Computed values

GGA-PBE run on hexagonal TaB2 finished: near-Fermi-level density of states (DOS, window half-width ≈ 0.2 eV) = 0.354 states/eV per atom, Fermi velocity averaged over the Fermi surface = 8.457 10⁵ m/s, directionally averaged bare plasma frequency = 9.033 eV, ω_p (basal plane) = 8.893 eV, ω_p ∥ c = 9.306 eV, (ρλ)_avg over directions = 5.821 10⁻¹⁶ Ω m²
SevenNet-l3i5 (machine-learned potential) run on KCaCl3 [Pm-3m] finished: ΔH_f = -2.25 eV per atom [observed: KCaCl3 (orthorhombic, Pnma): formation enthalpy -1244.3 kJ/mol (298 K)]
GGA-PBE run on hexagonal FeGe [P6/mmm], +1.2% shear strain between [0001] and [1-100] finished: near-Fermi-level density of states (DOS, window half-width ≈ 0.2 eV) = 0.705 states/eV per atom, spin polarization near the Fermi level = -41.92 %, highest spin moment of any atom = 1.536 μB [observed: unstrained FeGe (B35-type hexagonal kagome (CoSn type), P6/mmm): ordered moment 1.5 μB (single crystal, for Fe, neutron scattering)]
HSE run on BiAlS3 [R3c], at 1 GPa finished: theoretical bandgap = 1.99 eV
PET-OMat-S (machine-learned potential) run on Li4AgInSn2 [R-3m] finished: compression modulus = 37 GPa
PBE+rVV10L run on HfTa [Cmmm], keeping the HfZr lattice finished: near-Fermi-level density of states (DOS, window half-width ≈ 0.2 eV) = 1.783 states/eV per atom
GGA-PBEsol run on Mg3Zn4S3Se4 [Imm2], (001) plane strained biaxially by -3% finished: largest Mg–ligand distance in the first coordination shell = 2.528 Å, strain along the (001) plane normal = 3.730 %
PET-OMAD-S (machine-learned potential) run on Pb6ZnSe7 [R-3m], uniaxial [0001] strain of +3.6% finished: average volume per atom = 27.0 Å^3/atom